| compound | space group | system | theory | remark | result | experimental value |
|---|---|---|---|---|---|---|
| orthorhombic ZnTeO4 | #65 | temperature: 300 | Boltzmann equation in PET-MAD, on a structure that the potential relaxed and DFT didn't | - | relative coherence contribution to the lattice thermal conductivity at 300 K (BTE, machine-learned potential) 1.97 %; relative weight of the four-phonon channel in the scattering of phonons that carry heat, from MLIP-based Boltzmann transport at 300 K 17.5 %; phonon MFP at 50% of cumulative κ_L at 300 K from the Boltzmann transport equation with an MLIP 39.3 nm; lattice thermal conductivity along the a axis at 300 K from the Boltzmann transport equation with a machine learning interatomic potential 14.72 W/m·K; κ_lat along the b axis at 300 K from the phonon Boltzmann equation with a machine-learned potential 4.88 W/m·K; lattice thermal conductivity along [001] at 300 K obtained by solving the BTE with MLIP force constants 22.82 W/m·K | - |
| tetragonal CdInGaSnP4 | #82 | - | HSE06+D3 | - | formation energy from the elements -0.3 eV/atom | - |
| GeSe | R-3m | - | r2SCAN+D4 | - | V/N 24 Å³ per atom | GeSe (Pnma): volume = 22.91 Å³/atom (diffraction) |
| monoclinic FeNbO4 | P2/c | - | derived from displacements and Berry phases for the dielectric response (r2SCAN+U) | - | lowest polar phonon frequency 209 cm^-1 | - |
| hexagonal boron monosulfide | #194 | - | HSE06+D3 | - | magnetic moment per atom 0.0 μB/atom | - |
| monoclinic cerium tantalate | #14 | - | r²SCAN | - | formation energy from the elements -3.4 eV/atom | - |
| orthorhombic LiCu2Mn6Te9 | #44 | double counting: fixed, bands: r2scan, kelvin: 600, wavelength: 5000 | r2SCAN+DMFT at 600 K with no U on the anions and a fixed double counting | - | paramagnetic gap from the DMFT optics calculation 0.0 eV; 5000 nm optical reflectivity within DMFT 75 %; DMFT absorption coefficient at 5000 nm 16.5 per μm; ∫σ_DMFT(ω)dω/∫σ_band(ω)dω for ħω below 0.5 eV 69 %; share of incident solar energy absorbed by a flat surface in DMFT 66 %; light transmittance τ_v (metal film, thickness 10 nm, DMFT) 53 % | - |
| Na3PO4 | I-42m | - | r²SCAN | - | static k value 5 | - |
| hexagonal tin antimonide | #194 | - | r2SCAN+rVV10 | - | V/N 35 Å³ per atom | SnSb (Fm-3m): volume = 28.79 Å³/atom (diffraction) |
| tetragonal Ta2Nb6O(001) surface | #139 | - | r²SCAN | - | surface energy σ 2.6 J/m2 | - |
| Mg2HfN2 | R-3m | spin-orbit: if heavy | Ziman's formula (on r2SCAN's electron-phonon coupling, with PBEsol's spin-orbit correction) | - | r2SCAN phonon-limited temperature coefficient of resistivity α at 300 K with any correction for spin-orbit coupling 0.445 % per K | - |
| CoSnTa2O8 | C2/c | - | r2SCAN+U, with HSE06's ε∞ | - | static k value 17 | - |
| InSnTe2 | R-3m | - | rev-vdW-DF2 | - | magnetic moment per atom 0.0 μB/atom | - |
| MgGaCrO4 | P4122 | - | r2SCAN+DMFT at 600 K with no U on the anions | - | DMFT absorption onset (α = 5 μm⁻¹) in the insulating state 3.2 eV; solar absorptance α_s of a 200 nm thick film (DMFT) 9 %; DMFT absorption coefficient at 633 nm 0.1 per μm; 633 nm optical reflectivity within DMFT 13 %; paramagnetic band gap in the DMFT optical calculation 1.8 eV | - |
| rhombohedral Cs2Hg3NiO6 | #148 | - | r2SCAN+U | - | calculated bandgap 1.6 eV | - |
| rhombohedral ScSbTe3 | #160 | start: r²SCAN, carriers: holes | G0W0 from r2SCAN, with spin-orbit coupling where it matters, averaged at 300 K, over all directions | - | direction-averaged hole mass from G0W0 0.27 m_0 | - |
| monoclinic Rb2SnTe4(11-1) surface | #12 | - | r2SCAN+rVV10 | - | E_vac − E_VBM 4.8 eV | - |
| cubic LiFe3Te4 | #215 | - | r²SCAN | - | G-modulus 12 GPa; Young's modulus 32 GPa | - |
| rhombohedral Fe3O2(O2)3 | #166 | - | r²SCAN | - | chroma √(a*² + b*²) 5; perceptual lightness L* 61; a* 3; CIELAB yellow-blue coordinate b* 4; smallest principal plasma frequency ħω_p 1.30 eV; plasma frequency anisotropy ω_p,mid/ω_p,max along the principal axes 0.97 | - |
| Mo2O4(P2O7) | Pc | - | r2SCAN+U | - | mass density 3.47 g/cm³; ΔE vs. competing phases 38 meV atom⁻¹ | - |
| karrooite (magnesium dititanate) | #63 | - | r²SCAN | - | static k value 23 | static permittivity = 17.4 (powder, microwave dielectric measurement) |
| hexagonal silicon phosphide | #190 | carriers: electrons | HSE | - | effective mass m* of electrons along the axis of smallest mass from the HSE06 hybrid functional 0.28 m_0; HSE06 electron effective mass along the heaviest direction 19.25 m_0; assured conduction-band density of states effective mass at the HSE06 level 3.07 m_0; n-type Fermi surface complexity factor N_v*K* from HSE06 20.1; assured electron Fermi-surface complexity factor N_v*K* at the HSE06 level 20.1; smallest HSE06 direct gap between the first and second conduction bands near the band edge 0.00 eV | - |
| monoclinic CaCo2GeO6 | #12 | - | r²SCAN | - | magnetic moment per atom 0.0 μB/atom | - |
| MgTaVCoIr2Sb3 | Pna21 | - | r²SCAN | - | mass density 11.16 g/cm³; ΔE vs. competing phases 364 meV atom⁻¹; cohesive energy E_c 4.70 eV/atom; DOS at the Fermi level 0.24 per eV per atom | - |
| Ba4Pt3Si16P4 | P-43n | - | r²SCAN | - | V/N 20 Å³ per atom | - |
| monoclinic Ag2ZnSiTe4 | #7 | - | r²SCAN | - | V/N 30 Å³ per atom | - |
| KMg2BiSe | P21/c | - | HSE | - | calculated direct gap E_g^dir 1.36 eV | - |
| tetragonal CuZnAuI4 | #82 | - | DD-r2SCANH with spin-orbit coupling | - | excess of the smallest direct bandgap over the fundamental bandgap at the DD-r2SCANH level 0.00 eV | - |
| orthorhombic digallium triselenide | - | - | r2SCAN with independent particles and HSE06's gap, where absorption reaches 1 per μm | by direct transitions alone, 0.46 eV above the indirect gap | photon energy at which the absorption coefficient reaches 1 μm⁻¹ 2.13 eV | - |
| orthorhombic vanadium dioxide(110) surface | #60 | - | r²SCAN | - | surface energy σ 1.1 J/m2 | - |
| cubic Mg4RhCu6P6 | #229 | spin-orbit: if heavy | anisotropic Eliashberg theory in r2SCAN | - | anisotropic Eliashberg Tc with the r2SCAN functional (incl. SOC correction, if any) 0.7 K | - |
| cubic YMgAu4 | #216 | - | r²SCAN | - | magnetic moment per atom 0.0 μB/atom | - |